First-principles data

Ag7AsS6 in P213, No. 198 by B3LYP => calculated direct gap E_g^dir 1.83 eV
Na2O2 in P-62m by vdW-DF3-opt2 => V/N 12.3 Å^3/atom; vs observed: volume 12.48 Å³/atom (diffraction)